Calculated properties

- γ-CuBr (F-43m): MACE-MPA-0 (machine-learned potential) V/N 24 Å^3/atom; vs experiment: volume = 23.03 Å³/atom (diffraction)
- Ga1 Lu1 O3 (P63/mmc), +2.25% shear strain between [0001] and [11-20]: LAK electron effective mass 0.34 m_0